First-principles data

Crystal & Space group & Case & Method & Remark & Top optical phonon [cm⁻¹] & experiment \\
\hline
NaCuSe & P6$_3$/mmc, No. 194 & - & LDA & without LO-TO splitting & 227 & - \\
C38H40Cl6N6O2S2 & P-1 & at 2 GPa & PET-OMAD-S+D3(BJ) (machine-learned potential) & without LO-TO splitting & 3082 & - \\
Ca4Ni4Pb & C2/m & - & PBEsol & without LO-TO splitting & 267 & - \\
Pt$_3$Au & Pm$\bar{3}$m, No. 221 & - & r²SCAN & without LO-TO splitting & 180 & - \\
C10H8BrP3O2 & P21/m & - & rVV10 & without LO-TO splitting & 3128 & - \\
Pd$_3$GeSe$_5$ & R3, No. 146 & - & SevenNet-0 (machine-learned potential) & without LO-TO splitting & 181 & - \\
Sr4HgPb2 & R-3m & - & SevenNet-l3i5 (machine-learned potential) & without LO-TO splitting & 98 & - \\
zinc gallate & Cmcm, No. 63 & - & SevenNet-0 (machine-learned potential) & without LO-TO splitting & 605 & ZnGa2O4 (Fd-3m): highest zone-centre phonon = 706 cm⁻¹ (powder, Raman) \\
Co3PtAl4 & Pmmm & - & HSE06 & without LO-TO splitting & 385 & - \\
Mn$_3$Pt$_5$ & P4/mmm, No. 123 & - & PBEsol & not the ground state; without LO-TO splitting & 258 & - \\
C$_{56}$H$_{62}$Sn$_2$ & P$\bar{1}$, No. 2 & - & PET-OMat-S+D3(BJ) (machine-learned potential) & without LO-TO splitting & 3158 & - \\
calcium orthotellurate & R$\bar{3}$, No. 148 & - & MACE-MPA-0 (machine-learned potential) & without LO-TO splitting & 684 & - \\
Cs$_3$AsO$_2$S$_2$ & Imm2, No. 44 & - & PET-MAD-S 1.6 (machine-learned potential) & without LO-TO splitting & 804 & - \\
Li$_4$UO$_5$ & I4/m, No. 87 & - & PBEsol & without LO-TO splitting & 705 & - \\
Ca2GeS4 & P21/m & - & MACE-MPA-0 (machine-learned potential) & without LO-TO splitting & 400 & - \\
Sc$_5$RhPd$_4$ & P4/mmm, No. 123 & - & MACE-MPA-0 (machine-learned potential) & without LO-TO splitting & 227 & - \\
Rh$_6$NiCu & C2/m, No. 12 & - & PBEsol & without LO-TO splitting & 255 & - \\
HfGeSi$_2$O$_8$ & Pm, No. 6 & - & MACE-MPA-0 (machine-learned potential) & without LO-TO splitting & 871 & - \\
Ti4InCN2 & P-6m2 & - & MACE-MPA-0 (machine-learned potential) & without LO-TO splitting & 550 & - \\
FeCu2Ga3 & P4/mmm & - & HSE06 & without LO-TO splitting & 251 & - \\
NaCu$_2$SbS$_4$ & I$\bar{4}$2m, No. 121 & - & PET-MAD-S 1.6 (machine-learned potential) & without LO-TO splitting & 346 & - \\
InGa$_5$B$_2$N$_8$ & R3m, No. 160 & - & PET-OMat-S (machine-learned potential) & without LO-TO splitting & 1120 & - \\
CaMg$_6$La & P$\bar{6}$m2, No. 187 & - & r²SCAN & without LO-TO splitting & 231 & - \\
ZrSnPtSe$_6$ & P3m1, No. 156 & - & rVV10 & without LO-TO splitting & 238 & - \\